Calculated properties

We ran DFT-PBEsol on Ta2NbN3 (space group P-62m, No. 189) and found that its lattice constant a is 5.187 Å, its lattice constant c is 5.793 Å, its density is 12.22 g/cm³, its mean distance to the nearest neighbour is 2.075 Å and its mean distance from Ta to its 3 nearest neighbours is 2.092 Å.

When TiNi2AuZn2 (space group P4mm, No. 99) is calculated with DFT-PBE, the lattice constant a is 2.956 Å, the lattice constant c is 9.531 Å, the density is 9.829 g/cm³, the mean distance to the nearest neighbour is 2.570 Å and the shortest distance between two atoms is 2.511 Å.

In the lab, CoTi (Pm-3m) shows a = 2.994 Å (bcc, 298 K). When CoTi (space group Pm-3m, No. 221) is calculated with DFT-PBEsol, the lattice constant a is 2.933 Å, the density is 7.026 g/cm³, the mean distance to the nearest neighbour is 2.540 Å and the shortest distance between two atoms is 2.540 Å.

We ran DFT-PBEsol on ZnSnAsSb (space group R3m) and found that its lattice constant a is 4.258 Å and its lattice constant c is 21.19 Å.

Measurements on ZrCoBi (F-43m) find a = 6.174 Å (polycrystal, X-ray diffraction). We ran DFT-PBEsol on half-Heusler ZrCoBi and found that its lattice constant a is 6.140 Å, its density is 10.30 g/cm³, its mean distance to the nearest neighbour is 2.659 Å and its mean distance from Bi to its 4 nearest neighbours is 2.659 Å.

We ran DFT-PBE on P_N (site 5 of 6) in InGa4AlN6 (space group P3m1, No. 156) (substituted fraction x = 1/24) and found that its lattice constant a is 3.288 Å, its lattice constant c is 16.17 Å, its mean distance from the doped site to its 4 nearest neighbours is 2.212 Å and its change in volume per atom is 2.845 %.

When ordered Sc0.8In0.2N (space group I4/m, No. 87) is calculated with DFT-PBEsol, the lattice constant a is 7.140 Å and the lattice constant c is 4.502 Å.

We ran DFT-PBEsol on V2CoNiSi2 (space group R3m, No. 160) and found that its lattice constant a is 3.811 Å and its lattice constant c is 18.67 Å.

We ran DFT-r2SCAN on In2Ge2O7 (space group Fd-3m) and found that its lattice constant a is 9.738 Å.

We ran DFT-PBEsol on N_S in LaSO (space group Cmce, No. 64) (with 8.33% nitrogen) and found that its lattice constant a is 13.16 Å, its lattice constant b is 5.835 Å, its lattice constant c is 5.830 Å, its mean distance from the doped site to its nearest neighbour is 1.682 Å and its change in volume per atom is -1.308 %.

When Ti substituting for Ta in 1T-TaSe2 (space group P-3m1) (under -3% of biaxial strain in the (0001) plane, 1 in 9) is calculated with PBE+D3(BJ), the lattice constant a is 3.337 Å, the lattice constant c is 6.221 Å, the mean distance from the doped site to its 6 nearest neighbours is 2.531 Å and the change in volume per atom is -0.526 %.

We ran PBE+D3(BJ) on P_Te in tetradymite-type Sb2SeTe2 (space group R-3m, No. 166) (biaxial ε_∥ = +2% on (0001), 12.5% P) and found that its lattice constant a is 4.272 Å, its lattice constant c is 27.98 Å, its mean distance from the doped site to its 3 nearest neighbours is 2.673 Å and its change in volume per atom is -2.387 %.

In the lab, K5AuAs2 (P63/mmc) shows a = 5.73, c = 19.216 Å (diffraction). When K5AuAs2 (space group P63/mmc, No. 194) is calculated with DFT-PBEsol, the lattice constant a is 5.685 Å and the lattice constant c is 19.16 Å.

We ran DFT-PBEsol on Li substituting for Mg (site 1 of 2) in Mg4ZnO5 (space group C2/m) (8.33% Li) and found that its lattice constant a is 9.885 Å, its lattice constant b is 2.979 Å, its lattice constant c is 7.302 Å, its mean distance from the doped site to its 6 nearest neighbours is 2.154 Å and its change in volume per atom is -0.660 %.

We ran DFT-r2SCAN on Cd_In (site 2 of 6) in In6As5Sb (space group P3m1, No. 156) (with 16.7% cadmium) and found that its lattice constant a is 4.325 Å, its lattice constant c is 21.80 Å, its mean distance from the doped site to its 4 nearest neighbours is 2.664 Å and its change in volume per atom is -0.635 %.

When PbCaH4 (space group Pmn21, No. 31) is calculated with DFT-PBEsol, the lattice constant a is 3.616 Å, the lattice constant b is 5.797 Å, the lattice constant c is 7.083 Å, the density is 5.622 g/cm³, the mean distance to the nearest neighbour is 2.278 Å and the shortest distance between two atoms is 2.179 Å.

We ran DFT-PBEsol on P_Ge in ordered Si0.5Ge0.5 (space group P3m1, No. 156) (substituted fraction x = 1/18) and found that its lattice constant a is 3.918 Å, its lattice constant c is 6.390 Å, its mean distance from the doped site to its 4 nearest neighbours is 2.347 Å and its change in volume per atom is -0.831 %.

When In2Al4NP5 (space group P1, No. 1) is calculated with DFT-r2SCAN, the lattice constant a is 3.827 Å, the lattice constant b is 6.660 Å and the lattice constant c is 10.22 Å.

When Ni_Fe in KFeSe2 (space group C2/c, No. 15) (substituted fraction x = 1/8) is calculated with DFT-r2SCAN, the lattice constant a is 7.343 Å, the lattice constant b is 11.72 Å, the lattice constant c is 5.669 Å, the mean distance from the doped site to its 4 nearest neighbours is 2.320 Å and the change in volume per atom is -0.662 %.

We ran DFT-PBE on ordered W0.5Mo0.5Si2 (space group P-1, No. 2) and found that its lattice constant a is 3.224 Å, its lattice constant b is 4.547 Å, its lattice constant c is 6.439 Å, its density is 7.961 g/cm³, its mean distance to the nearest neighbour is 2.608 Å and its mean distance from Mo to its 10 nearest neighbours is 2.625 Å.

Measurements on TaMoN (P4/nmm) find a = 3.081, c = 7.8 Å (diffraction). When TaMoN (space group P4/nmm, No. 129) is calculated with DFT-PBE, the lattice constant a is 3.094 Å and the lattice constant c is 7.842 Å.

In experiments on Ca3SnH2 (Cmcm), a = 8.866, b = 11.371, c = 5.22 Å (296 K, diffraction, on the paper's own axes). We ran DFT-PBEsol on Ca3SnH2 (space group Cmcm, No. 63) and found that its lattice constant a is 8.748 Å, its lattice constant b is 11.21 Å, its lattice constant c is 5.209 Å, its density is 3.133 g/cm³, its mean distance to the nearest neighbour is 2.390 Å and its shortest distance between two atoms is 2.209 Å.

When PbSi5Ge6 (space group P3m1) is calculated with DFT-PBE, the lattice constant a is 4.019 Å and the lattice constant c is 20.24 Å.

When Bi substituting for Se (site 1 of 3) in Pb2Sn4S3Se3 (space group Pm) (1 in 6) is calculated with DFT-PBEsol, the lattice constant a is 7.246 Å, the lattice constant b is 4.151 Å, the lattice constant c is 10.36 Å, the mean distance from the doped site to its 6 nearest neighbours is 3.059 Å and the change in volume per atom is 1.449 %.

When a (0001) surface slab of tellurium (around 14 Å in thickness) is calculated with DFT-PBEsol, the lattice constant a is 4.319 Å, the lattice constant b is 7.481 Å and the mean distance to the nearest neighbour is 2.854 Å.

We ran r²SCAN+D3(BJ) on Bi_Hf in HfTaTe4 (space group P-3m1, No. 164) (substituted fraction x = 1/4) and found that its lattice constant a is 3.889 Å, its lattice constant c is 13.55 Å, its mean distance from the doped site to its 6 nearest neighbours is 3.003 Å and its change in volume per atom is 2.949 %.

We ran DFT-PBE on TiNbGe4 (space group F222) and found that its lattice constant a is 5.057 Å, its lattice constant b is 8.709 Å, its lattice constant c is 8.888 Å, its density is 7.319 g/cm³, its mean distance to the nearest neighbour is 2.651 Å and its shortest distance between two atoms is 2.644 Å.

When Y2HfO5 (space group Cmcm, No. 63) is calculated with DFT-PBE, the lattice constant a is 4.107 Å, the lattice constant b is 11.22 Å, the lattice constant c is 10.88 Å, the density is 5.779 g/cm³, the mean distance to the nearest neighbour is 2.121 Å and the shortest distance between two atoms is 2.023 Å.

When Sb_Se in HfSn2S5Se (space group P3m1, No. 156) (substituted fraction x = 1/4) is calculated with PBE+D3(BJ), the lattice constant a is 3.656 Å, the lattice constant c is 17.82 Å, the mean distance from the doped site to its 3 nearest neighbours is 2.969 Å and the change in volume per atom is 0.620 %.

When Cu_Ni in dinickel boride (space group I4/mcm, No. 140) (substituted fraction x = 1/16) is calculated with DFT-PBE, the lattice constant a is 4.985 Å, the lattice constant c is 4.271 Å, the mean distance from the doped site to its 15 nearest neighbours is 2.489 Å and the change in volume per atom is 0.552 %.

In experiments on Ca4P2O (I4/mmm), a = 4.497 Å. We ran DFT-PBE on Ca4P2O (space group I4/mmm, No. 139) and found that its lattice constant a is 4.504 Å and its lattice constant c is 15.09 Å.

When Ga4AlN3P2 (space group Cm, No. 8) is calculated with DFT-PBEsol, the lattice constant a is 5.917 Å, the lattice constant b is 3.416 Å and the lattice constant c is 14.33 Å.